Simulation summary

We ran PET-OMat-S (machine-learned potential) on a nanosheet of ZrTiSn<sub>2</sub>S<sub>8</sub> (+3% biaxial strain in its plane) and found that its strain energy per atom is 15.73 meV atom⁻¹ and its average in-plane stress (tensile positive) is 2.038 N/m. We ran DFT (PBEsol) on B2 TiCo (Pm-3m) and found that its V/N is 12.7 A^3/atom. When rock-salt CrN is calculated with DFT (r2SCAN) (remark: not the ground state), the magnetization M is 1.47 μB per atom. When Zr<sub>3</sub>N<sub>2</sub> (#167) (-1.5% biaxial strain in the (10-10) plane, other dimensions held) is calculated with DFT (PBEsol), the calculated bandgap energy is 0.00 eV. We ran DFT (PBEsol) on Sc<sub>2</sub>InGaO<sub>6</sub> (#164) (-2% biaxial strain in the (0001) plane) and found that its V/N is 11.8 A^3/atom. When YSc<sub>2</sub>AlN<sub>4</sub> (#139) is calculated with PET-OMat-S (machine-learned potential), the elastic stiffness coefficient c<sub>44</sub> is 139.7 GPa, the Hill-averaged Poisson ratio is 0.214, the polycrystalline longitudinal elastic wave velocity v<sub>l</sub> is 8.821 km/s, the polycrystalline transverse sound velocity is 5.318 km/s and the elastic Debye temperature θ<sub>D</sub> is 769.7 K. When CuAu-ordered InGaSb2 (P-4m2) (+1% biaxial strain in the (001) plane) is calculated with DFT (PBEsol) (remark: without LO-TO splitting), the highest-frequency Γ mode without LO–TO splitting is 193 1/cm. When CoNiSi4 (R-3m) (+1.5% uniaxial strain along [11-20]) is calculated with optB88-vdW, the density of states at the Fermi energy is 0.203 states/eV per atom. When ScTaO4 (I-4m2) (-1.5% uniaxial strain along [100]) is calculated with PET-OMat-S (machine-learned potential), the V/N is 13.4 A^3/atom. We ran DFT (LDA) on LiPt<sub>2</sub>Ge (#225) (remark: doubtful: the cell is unstable against strain in DFT) and found that its elastic stiffness coefficient c<sub>11</sub> is 109.4 GPa, its elastic stiffness coefficient c<sub>12</sub> is 225.9 GPa and its elastic stiffness coefficient c<sub>44</sub> is 82.56 GPa. We ran MACE-MPA-0 (machine-learned potential) on rhombohedral BaTiO<sub>3</sub> (#160) (-3% biaxial strain in the (0001) plane) and found that its V/N is 12.8 A^3/atom. Measurements on unstrained BaTiO3 (R3m) find a volume of 12.84 Å³/atom (diffraction). We ran PET-OMat-S (machine-learned potential) on zircon-type ScPO<sub>4</sub> (#141) (+1.5% uniaxial strain along [110], other dimensions held) and found that its strain energy per atom is 1.355 meV atom⁻¹ and its σ (uniaxial, tension positive) is 2.594 GPa. We ran SCAN on klockmannite CuSe (P63/mmc) (at 6 GPa) and found that its electronic density of states near the Fermi level (within about 0.4 eV) is 0.293 states/eV per atom. We ran DFT (LDA) on GaSb (#166) and found that its electronic density of states near the Fermi level (within about 0.2 eV) is 0.515 states/eV per atom and its avg. Fermi velocity v<sub>F</sub> is 12.60 10⁵ m/s. When InPN<sub>2</sub> (#156) is calculated with PET-OMAD-S (machine-learned potential), the ΔH<sub>f</sub> is 0.21 eV atom⁻¹. We ran DFT (PBEsol) on CsCl-type RuSi (at 3 GPa) and found that its V/N is 12.2 A^3/atom.